r2SCAN predicts that lonsdaleite germanium has a unit cell dimension a of 3.995 Å, a cell length c of 6.597 Å, a volumetric mass density of 5.290 g/cc, an average nearest-neighbour interatomic distance of 2.452 Å, a shortest Ge nearest-neighbour distance of 2.452 Å and a longest Ge bond length in the first coordination shell of 2.468 Å. As measured, Ge (P63/mmc) has a = 3.986, c = 6.577 Å (nanostructure, synchrotron X-ray diffraction). As measured, Ge (α, Fd-3m) has a density of 5.32 g/cm³.

HSE06 predicts that CsSiS₃ (P1̄) has a unit cell dimension a of 6.195 Å, a unit-cell edge length b of 7.004 Å and a cell length c of 7.920 Å.

r2SCAN gives TaPt₂ (Cmcm) a unit cell dimension a of 8.435 Å, a unit-cell edge length b of 4.809 Å, a cell length c of 4.767 Å, a volumetric mass density of 19.62 g/cc, an average nearest-neighbour interatomic distance of 2.718 Å and a shortest Pt nearest-neighbour distance of 2.718 Å. Experiment gives it a = 8.403, b = 4.785, c = 4.744 Å (diffraction, on the paper's own axes).

r2SCAN predicts that NiAgBi₂ (P3̄m1) has a unit cell dimension a of 4.303 Å, a cell length c of 5.631 Å, a volumetric mass density of 10.75 g/cc, an average nearest-neighbour interatomic distance of 2.756 Å and an average nearest-neighbor distance around Ni (CN = 8) of 2.756 Å.

r2SCAN gives CuIr₂Sn₂ (C2/m) a unit cell dimension a of 7.497 Å, a unit-cell edge length b of 4.325 Å, a cell length c of 5.472 Å, a volumetric mass density of 12.83 g/cc, an average nearest-neighbour interatomic distance of 2.660 Å and an average nearest-neighbor distance around Cu (CN = 6) of 2.659 Å.

r2SCAN gives CoV (Pm3̄m) a unit cell dimension a of 2.889 Å, a volumetric mass density of 7.570 g/cc, an average nearest-neighbour interatomic distance of 2.502 Å and an average nearest-neighbor distance around V (CN = 8) of 2.502 Å.

r2SCAN gives Al₂ZrO₅ (Cmcm) a unit cell dimension a of 3.633 Å, a unit-cell edge length b of 9.535 Å, a cell length c of 10.30 Å, a volumetric mass density of 4.193 g/cc, an average nearest-neighbour interatomic distance of 1.883 Å and a shortest O nearest-neighbour distance of 1.816 Å.

r2SCAN predicts that Nb₃B₄ (Immm) has a unit cell dimension a of 3.145 Å, a unit-cell edge length b of 3.303 Å, a cell length c of 14.09 Å, a volumetric mass density of 7.304 g/cc, an average nearest-neighbour interatomic distance of 2.071 Å and a shortest B nearest-neighbour distance of 1.809 Å. In the lab, Nb3B4 (Immm) shows a = 3.137, b = 3.305, c = 14.82 Å (diffraction, on the paper's own axes) and a density of 7.3 g/cm³.

r2SCAN predicts that BaSr₃Pd (Pm3̄m) has a unit cell dimension a of 6.154 Å, a volumetric mass density of 3.609 g/cc and an average nearest-neighbour interatomic distance of 3.332 Å.

PBEsol predicts that HfVGa (P4/nmm) has a unit cell dimension a of 3.677 Å, a cell length c of 7.255 Å, a volumetric mass density of 10.13 g/cc and an average nearest-neighbour interatomic distance of 2.635 Å.

HSE06 gives SrBiAsO₆ (P312) a unit cell dimension a of 5.218 Å, a cell length c of 5.396 Å, a volumetric mass density of 6.100 g/cc, an average nearest-neighbour interatomic distance of 1.949 Å, a shortest Sr nearest-neighbour distance of 2.552 Å and a longest Sr bond length in the first coordination shell of 2.552 Å.

r2SCAN gives WPd₃ (Fmmm) a unit cell dimension a of 5.442 Å, a unit-cell edge length b of 5.440 Å, a cell length c of 7.981 Å, a volumetric mass density of 14.14 g/cc, an average nearest-neighbour interatomic distance of 2.720 Å and an average nearest-neighbor distance around W (CN = 12) of 2.755 Å.

PBEsol predicts that K₂NaSbO₄ (I4̄) has a unit cell dimension a of 6.136 Å, a cell length c of 7.793 Å, a volumetric mass density of 3.248 g/cc and an average nearest-neighbour interatomic distance of 2.164 Å.

r2SCAN+rVV10 gives Si₂Te (Cmcm) (at a pressure of 2 GPa) a unit cell dimension a of 3.934 Å, a unit-cell edge length b of 19.76 Å, a cell length c of 3.808 Å, a volumetric mass density of 4.124 g/cc and an average nearest-neighbour interatomic distance of 2.402 Å.

r2SCAN gives FeB-type titanium monosilicide (Pnma) (+0.5% biaxial strain parallel to (001)) a unit cell dimension a of 6.539 Å, a unit-cell edge length b of 3.652 Å, a cell length c of 4.975 Å, a volumetric mass density of 4.247 g/cc, an average nearest-neighbour interatomic distance of 2.479 Å and a shortest Ti nearest-neighbour distance of 2.562 Å. When TiSi (Pnma) is measured, a = 6.55, b = 3.64, c = 4.99 Å (published cell of synthetic TiSi, on the paper's own axes). When unstrained TiSi (yeite, FeB type, Pnma) is measured, the density is 4.24 g/cm³ (single crystal, calculated from EBSD cell and empirical formula).

HSE06 gives CsCl-type barium telluride a unit cell dimension a of 4.226 Å, a volumetric mass density of 5.829 g/cc and an average nearest-neighbour interatomic distance of 3.660 Å. In the lab, BaTe (phase not stated) shows a density of 5.13 g/cm³ (cubic).

r2SCAN gives ordered In₀.₂₅Ga₀.₇₅P₀.₇₅Sb₀.₂₅ (P3m1) a unit cell dimension a of 4.045 Å, a cell length c of 13.37 Å, a volumetric mass density of 4.722 g/cc, an average nearest-neighbour interatomic distance of 2.428 Å, a shortest Ga nearest-neighbour distance of 2.346 Å and a longest Ga bond length in the first coordination shell of 2.652 Å.

r2SCAN predicts that AgScI4 (I-4) (at 3 GPa) has a unit cell dimension a of 6.102 Å, a cell length c of 11.42 Å, a volumetric mass density of 5.157 g/cc, an average nearest-neighbour interatomic distance of 2.711 Å and a mean Sc-site bond distance (CN = 4) of 2.698 Å.

r2SCAN gives NaCuCdS₂ (P3m1) a unit cell dimension a of 3.959 Å, a cell length c of 7.368 Å, a volumetric mass density of 4.368 g/cc and an average nearest-neighbour interatomic distance of 2.514 Å.

r2SCAN predicts that Sc2AgGa3 (Pmm2) has a unit cell dimension a of 3.228 Å, a unit-cell edge length b of 4.411 Å, a cell length c of 7.583 Å, a volumetric mass density of 6.260 g/cc, an average nearest-neighbour interatomic distance of 2.664 Å and a longest Ga bond length in the first coordination shell of 2.548 Å.

r2SCAN gives ordered CuAlSe₁.₅Te₀.₅ (C2) a unit cell dimension a of 12.59 Å, a unit-cell edge length b of 5.706 Å, a cell length c of 5.712 Å, a volumetric mass density of 4.927 g/cc, an average nearest-neighbour interatomic distance of 2.434 Å and a lattice parameter β (conventional cell) of 116.3 degrees.

r2SCAN predicts that Mg₂PtPd (I4/mmm) has a unit cell dimension a of 4.281 Å, a cell length c of 6.783 Å, a volumetric mass density of 9.354 g/cc and an average nearest-neighbour interatomic distance of 2.731 Å.

r2SCAN predicts that C54 TiSi2 (Fddd) (+2% biaxial strain in the (010) plane) has a unit cell dimension a of 4.877 Å, a unit-cell edge length b of 8.211 Å, a cell length c of 8.688 Å, a volumetric mass density of 3.972 g/cc, an average nearest-neighbour interatomic distance of 2.574 Å and a shortest Ti nearest-neighbour distance of 2.593 Å. Measurements on TiSi2 (Fddd) find a = 4.8, b = 8.27, c = 8.55 Å (quoted from Rosenkranz and Frommeyer, on the paper's own axes). Measurements on unstrained TiSi2 (Fddd) find a density of 4 g/cm³ (300 K).

r2SCAN predicts that lutetium pyrosilicate (Fd3̄m) has a unit cell dimension a of 9.511 Å, a volumetric mass density of 7.999 g/cc and an average nearest-neighbour interatomic distance of 1.879 Å. Experimentally, Lu2Si2O7 (thortveitite type, monoclinic, C2/m) has a density of 6.23 g/cm³.